Computed values

At the PET-OMat-S (machine-learned potential) level, HFeSe2 (space group Pnnm, orthorhombic) shows a formation energy per atom of -0.12 eV per atom.
According to PBEsol, TaNbW5Mo (space group R3m, rhombohedral) (-1.6% biaxial strain in the (0001) plane) has a ΔE vs. the undeformed cell of 11.93 meV/atom and a mean in-plane normal stress in the tension-positive convention of -7.461 GPa.
According to PBEsol, ordered Sc0.5In0.5N (space group P4/mmm, tetragonal) has a wavenumber of the lowest-lying optical phonon at the Brillouin zone centre (negative if imaginary) of 150.8 cm^-1.
At the PBE+U level, PZT 50/50 (space group Pmm2, orthorhombic) shows a volume per atom of 14.4 A^3/atom.
According to PBEsol, cubic PbMoO3 (remark: without LO-TO splitting) has an ω_max(Γ) of 570 cm^-1.
According to PBEsol, MnCo3 (space group P4/mmm, tetragonal) (-1% biaxial strain in the (001) plane) has a mean magnitude of the group velocity on the Fermi surface of 2.191 10⁵ m/s, a spin polarization P close to the Fermi level of -25.46 %, a max. atomic spin moment ms of 2.933 μ_B, a ΔE vs. the undeformed cell of 1.344 meV/atom and a mean in-plane normal stress in the tension-positive convention of -1.971 GPa. In experiments on unstrained Co0.75Mn0.25 (alloy, Fm-3m), the ordered moment is 0.6 μB (for Co, average moment).
At the PBE level, Ru3Co2Ni (space group P-3m1, trigonal) (on the lattice of Fe3Co2Ni) shows an electronic density of states near the Fermi level (within about 0.2 eV) of 1.288 states/eV per atom, a spin polarization P close to the Fermi level of -34.85 % and a max. atomic spin moment ms of 1.165 μ_B.
At the PBEsol level, Li3Ag5O4 (space group C2/m, monoclinic) shows a volume per atom of 14.3 A^3/atom.
According to PBE+D3(BJ), In6Ga2Se5S3 (space group P3m1) (-3% uniaxial strain along [1-100]) has a strain averaged over the two transverse directions of 0.821 %.
According to SevenNet-0 (machine-learned potential), Pd8Pb3Si (space group P-6m2, hexagonal) (remark: without LO-TO splitting) has an ω_max(Γ) of 317 cm^-1.
According to PBE, LaYAl2O6 (space group P4/mmm, tetragonal) has a volume per atom of 10.7 A^3/atom.
According to PBEsol, TiNbN2 (space group Pmm2) has an electronic density of states near the Fermi level (within about 0.2 eV) of 0.602 states/eV per atom and a mean magnitude of the group velocity on the Fermi surface of 2.832 10⁵ m/s.